First-principles data

Crystal & Symmetry & Case & Functional & Remark & Result & measured \\
\hline
gamma-AlTi & - & pressurized to 9 GPa & GGA-PBE & - & volume 15.1 Å³ per atom & - \\
Si3C2Ge & P3m1 & at 6 GPa & rev-vdW-DF2 & - & change in volume -5.946 % & - \\
AlMg3 & Pm-3m & - & GGA-PBEsol & - & elastic constant C44 28.21 GPa; Poisson's ratio (Hill average) 0.275; longitudinal speed of sound in a polycrystal 6.287 km/s; transverse speed of sound in a polycrystal 3.501 km/s; elastic Debye temperature 423.2 K & - \\
ZrO2 & P42/nmc & -1.5% uniaxial strain along [001] & GGA-PBEsol & without LO-TO splitting & highest zone-center phonon frequency 660 cm⁻¹ & unstrained ZrO2 (tetragonal, P42/nmc): highest zone-centre phonon 648 cm⁻¹ (powder, Raman spectroscopy) \\
ordered AlP0.5Sb0.5 & P3m1 & - & RPBE & - & calculated band gap 0.24 eV & - \\
AgCu3Ni2Sn2 & Amm2 & pressurized to 16 GPa & GGA-PBE & - & density of states within about 0.2 eV of the Fermi level 0.400 states/eV per atom & - \\
TiWCP & R3m & +3.6% biaxial strain in the (10-10) plane & PET-MAD-S 1.6 (machine-learned potential) & - & volume 13.2 Å³ per atom & - \\
TiWRu3Ni3 & Pmm2 & +4.5% biaxial strain in the (100) plane & GGA-PBE & - & lattice constant a 3.478 Å; lattice constant b 3.927 Å; lattice constant c 7.918 Å; density 10.92 g/cm³; mean distance to the nearest neighbour 2.606 Å; shortest distance from Ti to its first shell of neighbours 2.623 Å & - \\